DFT results

Calculations on RbLiCoO₂ (Cccm, no. 66) with PBE+U yield a highest spin magnetic moment among all atomic sites of 2.570 μB.

Calculations on Mg₂AsI (R3m, no. 160) (+3% biaxial strain in the (0001) plane, other dimensions held) with PBE+D3(BJ) yield an energy relative to the unstrained structure of 14.51 meV atom⁻¹ and an average in-plane stress (tensile positive) of 2.355 GPa.

With MACE-MPA-0 (machine-learned potential), we obtain for CaZnO₂ (R3m, no. 160) a frequency of the lowest Γ-point optical mode (negative values denote imaginary frequencies) of 91.41 cm-1.

Calculations on SbNiO₃ (R3, no. 146) with DFT (PBE) yield a shear modulus (VRH average) of 54.65 GPa, an E_Hill of 145.6 GPa, a highest spin magnetic moment among all atomic sites of 1.442 μB, a Poisson's ratio (Voigt–Reuss–Hill average) of 0.332 and a polycrystalline longitudinal elastic wave velocity v_l of 5.857 km s⁻¹.

Calculations on Hf4AlN3 (P63/mmc) with LAK (remark: doubtful: it includes the strain energy of another functional's geometry) yield an E_form of -1.48 eV atom⁻¹.

Calculations on elpasolite caesium lithium yttrium chloride (Fm3̄m, no. 225) (-1% uniaxial strain along [110]) with DFT (r2SCAN) yield an energy relative to the unstrained structure of 0.304 meV atom⁻¹ and an applied uniaxial stress (σ > 0 for tension) of -0.345 GPa.

With PET-MAD-S 1.6 (machine-learned potential), we obtain for Hf2AuCuSi4 (P-4m2) (remark: without LO-TO splitting) a maximum zone-center phonon frequency (no LO-TO splitting) of 339 cm-1.

Calculations on monoclinic hafnium(IV) oxide (P2₁/c, no. 14) (+2.4% uniaxial strain along [010]) with DFT (PBE) yield a length of lattice vector a of 5.113 Å, a b of 5.337 Å, a c-axis lattice parameter of 5.299 Å, a density of 9.800 g/cm³, a mean NN distance of 2.103 Å and a minimum first-shell distance around Hf of 2.070 Å. In experiments on HfO2 (P21/c), a = 5.116, b = 5.172, c = 5.295 Å (on the paper's own axes). In experiments on unstrained HfO2 (monoclinic, baddeleyite type, P21/c), the density is 10.108 g/cm³ (298 K, X-ray density).

Calculations on cubic lead(II) zirconate (at 6 GPa) with DFT (PBE) yield an average volume per atom of 14.1 Å3/atom. Experiment gives PbZrO3 (Pbam) at ambient pressure a volume of 14.27 Å³/atom (100 K, diffraction).

With DFT (PBEsol), we obtain for GdGa₂AlO₆ (R3, no. 146) (on the lattice of InGa2AlO6) a highest spin magnetic moment among all atomic sites of 6.774 μB.

Calculations on nitratine (NaNO3) (R-3c) (+0.75% biaxial strain in the (11-20) plane) with PET-OMAD-S (machine-learned potential) yield an average volume per atom of 12.6 Å3/atom. In experiments on unstrained NaNO3 (R-3c), the volume is 12.69 Å³/atom (diffraction).

Calculations on Mo₂IrCu (Pmm2, no. 25) (at 8 GPa) with revPBE yield a Fermi-level density of states of 0.675 states/eV per atom and a ⟨v_F⟩ of 4.060 10⁵ m/s.

With DFT (PBEsol), we obtain for bcc elemental sodium an average volume per atom of 35.8 Å3/atom. In the lab, it shows a volume of 37.71 Å³/atom (5 K, diffraction).

With DFT-LDA, we obtain for Ga₃PAs₂ (Cc, no. 9) (+2.25% biaxial strain in the (010) plane) a calculated bandgap energy of 0.44 eV.

With PET-OMat-S (machine-learned potential), we obtain for tetragonal lanthanum carbide (I4/mmm, no. 139) a C44 of 7.89 GPa.

With DFT (PBE), we obtain for MgZnSi₂N₄ (Pc, no. 7) an effective mass of electrons of 0.34 m_0.

With PBE+D3(BJ), we obtain for zinc hexafluorostannate (ZnSnF₆) (Pm, no. 6) (-1% biaxial strain in the (100) plane) a longest Sn bond length in the first coordination shell of 2.126 Å and an out-of-plane strain ε_⊥ for the (100) orientation of 0.587 %.

Calculations on SnGe (P-6m2) (+1% biaxial strain in the (11-20) plane) with PET-OMat-S (machine-learned potential) yield an average volume per atom of 30.5 Å3/atom.

Calculations on GeTi₃O₈ (C222, no. 21) with GFN1-xTB (tight binding) yield a calculated bandgap energy of 1.96 eV.

Calculations on TeO2 (P43212) with PET-MAD-S 1.6 (machine-learned potential) yield a frequency of the lowest Γ-point optical mode (negative values denote imaginary frequencies) of 53.53 cm-1.

Calculations on half-Heusler TiPtGe (F-43m) (+1.6% uniaxial strain along [001]) with DFT (PBE) yield a density of 9.727 g/cm³, a mean NN distance of 2.596 Å, a minimum first-shell distance around Ti of 2.596 Å, a longest Ti bond length in the first coordination shell of 2.596 Å and a mean lateral strain ε_lat of -0.606 %.

With MACE-MPA-0 (machine-learned potential), we obtain for ordered Ta₀.₅Nb₀.₅N (P6̄, no. 174) a frequency of the lowest Γ-point optical mode (negative values denote imaginary frequencies) of 42.05 cm-1.

With DFT (PBEsol), we obtain for BiSi₂TaO₈ (I4̄m2, no. 119) (remark: doubtful: it includes the strain energy of another functional's geometry) an E_form of -2.39 eV atom⁻¹.

Calculations on a freestanding sheet of ZnAu₂SiS₄ with DFT (PBEsol) yield an E_vac − E_CBM of 3.48 eV.